First-principles data

Formula, Space group, System, measured, Theory, Result
HgPb2P2, #164, -, -, DFT-HSE06, computed bandgap energy 0.40 eV
YbMg(CO3)2, #148, compare: mixture, -, RPBE against the same mixture, E_RPBE(compound) − E_RPBE(competing-phase mixture) -23 meV/atom
TaWN2, #187, -, -, DFT-r2SCAN, net magnetization 0.00 Bohr magnetons per atom
alpha-silver gallate, #166, -, "band gap 2.38 eV (α, delafossite)", DD-r²SCANH with spin-orbit coupling, computed bandgap energy 2.49 eV
osmium diselenide, #58, -, OsSe2 (Pa-3): cohesive energy 4.42 eV per atom (heats of formation), r²SCAN+rVV10, mass per unit volume 10.49 g cm⁻³; energy relative to competing phases 16 meV/atom; cohesive energy E_c 4.94 eV/atom
ZrTe2Se, #11, -, -, r²SCAN+D4, energy width of the hyperbolic regime 0.00 eV; chroma √(a*² + b*²) 3; L* value 72; color coordinate a* 0.00; CIE 1976 colour parameter b* 3; Q_LSP (−ε′/ε″) at 633 nm 0.00
MgNbN2, #166, -, -, "PET-OMAD, harmonic (on a structure that the potential relaxed and DFT didn't)", "MLIP-predicted lowest ω_opt(Γ) (< 0 if imaginary) 225 1/cm; highest Γ-point phonon frequency without LO-TO splitting (machine-learning potential) 653 1/cm; lowest phonon frequency at cell-doubling wavevectors from a machine-learning potential (negative if imaginary) 102 1/cm; most negative phonon frequency (MLIP, 0 if no imaginary modes) 0 1/cm; upper limit of the phonon spectrum predicted by an ML potential 684 1/cm; ⟨ω_ph⟩ (ML potential) 370 1/cm"
SrSiN2, #122, gap: G0W0, -, "the Bethe-Salpeter equation (on r²SCAN's bands, from G0W0's gap)", "computed optical gap (first bright exciton, based on the G₀W₀ band gap) 4.97 eV"
Ba3In2O5Cl2, #199, -, -, an optimally tuned hybrid (PBE-based), optimally tuned short-range exact-exchange fraction 24.0 %; Wannier spread Ω of the orbital used for tuning 1.78 Å²
NiSiSe, Pca21, -, -, DFT-HSE06, computed direct band gap 0.85 eV
SrGaGeH, #156, -, -, r²SCAN+rVV10, net magnetization 0.00 Bohr magnetons per atom
SrLaBr5, #14, -, -, DFT-r2SCAN, computed bandgap energy 3.54 eV
zinc phosphorus triselenide, #162, -, -, r²SCAN+rVV10, energy relative to competing phases -12 meV/atom
CsCuSe, #63, -, -, DFT-r2SCAN, mass per unit volume 4.39 g cm⁻³; energy relative to competing phases 65 meV/atom; cohesive energy E_c 3.16 eV/atom
PtRuO4, #65, -, -, DFT-r2SCAN, largest atomic magnetic moment 0.93 μ_B; magnetization 0.00 T; magnitude of the spin polarisation of the Fermi-level density of states 0.0 %; FM stabilisation energy against the most favourable competing order -84 meV per magnetic atom
MgIr4Al3, #229, -, -, DFT-r2SCAN, net magnetization 0.00 Bohr magnetons per atom
HfTi2N3, #164, -, -, anisotropic Eliashberg theory in PBEsol, superconducting transition temperature from anisotropic Eliashberg theory 7.5 K
Pb5Bi2O4F8, P-1, -, -, r²SCAN+rVV10, frequency of the softest optical mode at the Brillouin-zone center -27 1/cm; maximum phonon frequency ω_max at Γ (with NAC) 613 1/cm
K3TmV2O8, #164, -, "volume 16.29 Å³/atom (293 K, diffraction)", DFT-r2SCAN, atomic volume 16.0 Å³ per atom
niobium(II) sulfide, #187, -, -, linear response in PBEsol, electron-phonon coupling constant λ 1.11
Zr2Ta5In, #123, -, -, DFT-r2SCAN, net magnetization 0.00 Bohr magnetons per atom
BaCoIO6, #149, -, -, DFT-r2SCAN, hydrostatic piezoelectric charge coefficient 0.0 pC/N; maximum shear piezoelectric coefficient 8.0 pC/N; maximum thickness-shear electromechanical coupling coefficient k² 2.2 %
ThIrBeSi2, #107, -, -, rev-vdW-DF2, atomic volume 16.8 Å³ per atom
AsPO4, P1, -, -, DFT-HSE06, net magnetization 0.00 Bohr magnetons per atom
Na2BeI4, #70, -, -, r²SCAN+rVV10, net magnetization 0.00 Bohr magnetons per atom
LiRuCuSi, #216, -, -, DFT-r2SCAN, formation enthalpy -0.32 eV/atom
AuSbTe, #12, -, -, DFT-r2SCAN, computed bandgap energy 0.00 eV
AuTaS2, #187, -, -, isotropic Eliashberg theory in PBEsol, T_c (isotropic Migdal–Eliashberg) 0.0 K
CuBr-IV, P4/nmm, "temperature: 300, bands: hse06, carriers: holes, doping: 19", -, r²SCAN's bands fitted to HSE06's (with spin-orbit coupling), "HSE06 band gap of the underlying bands, including spin–orbit coupling 2.35 eV"
RbCdAs, P4/nmm, -, -, r²SCAN+rVV10, formation enthalpy -0.54 eV/atom
Bi2Te2S, #160, -, Bi2Te2S (R-3m): volume 32.29 Å³/atom (diffraction), r²SCAN+rVV10, atomic volume 31.7 Å³ per atom
TiVMoB2, #26, -, -, DFT-r2SCAN, r2SCAN resistivity of a square wire of width 8 nm at room temperature 20.8 μΩ-cm